Calculated properties

formula	symmetry	system	expt.	functional	remark	result
cubic double perovskite Cs2InSbBr6	-	biaxial ε_∥ = -1%, (111) plane	-	PBEsol	-	lattice constant a 11.48 Å; density 4.308 g/cm³; mean distance to the nearest neighbour 3.056 Å; shortest distance from In to its first shell of neighbours 2.948 Å; longest distance from In to its first shell of neighbours 2.948 Å; strain normal to the (111) plane 1.439 %
Mo2SSe3	P-6m2	-	-	HSE06@PBE	-	computed smallest direct gap 1.096 eV
Cd3ZnTe4	P3m1	-	-	GLLB-SC	-	computed band gap 1.4 eV
Cd2AsCl	P3m1	-	-	CHGNet 0.3.0 (machine-learned potential)	-	lowest optical phonon at the zone centre (negative if imaginary) 24.56 cm⁻¹
ThCr2Si2-type YIr2Si2	-	under an applied pressure of 9 GPa	-	LDA	-	density of states within about 0.2 eV of the Fermi level 0.334 states/eV per atom
LiCr2InF8	I422	biaxial ε_∥ = +1.2%, (001) plane	-	PBE	-	net moment 0.7 μB/atom
Nb3Co2NiSi3	P3m1	-	-	LDA	-	energy of formation -0.4 eV/atom
tin(IV) oxide (SnO2)	Fd-3m	-	SnO2 (phase not stated): band gap = 3.5 eV (before swift heavy ion irradiation)	GW (G0W0 from PBE)	-	computed band gap 3.3 eV
MnFePt	Fmm2	-1.5% uniaxial strain along [001]	-	PBE	-	lattice constant c 10.62 Å
FeCoO2	R-3m	-	-	PBEsol	-	volume 9 Å³/atom
Al4PAs3	Amm2	-	-	GFN1-xTB (tight binding)	without LO-TO splitting	top optical phonon 393 cm-1
Sn2CGe	R3m	-1% uniaxial strain along [1-100]	-	PBEsol	-	density of states within about 0.2 eV of the Fermi level 0.202 states/eV per atom; mean Fermi velocity 4.460 10⁵ m/s; energy relative to the unstrained cell 0.686 meV/atom; uniaxial stress, positive in tension -0.893 GPa
β-zirconium	Im-3m	-	volume = 23.72 Å³/atom (diffraction)	EAM (force field)	-	volume 23 Å³/atom
gallium monotelluride (GaTe)	-	two-dimensional structure, uniaxial ΔL/L_0 = +1% along the in-plane direction orthogonal to a shortest lattice vector	-	PBEsol+D3	-	mean electron mass 0.27 m_e
cadmium(II) telluride (CdTe)	-	-	band gap = 1.5 eV (sphalerite, at Γ)	HSE06@PBE	-	computed smallest direct gap 1.354 eV
Ca2In2O5	Ima2	-	-	SevenNet-0 (machine-learned potential)	-	energy of formation -2.2 eV/atom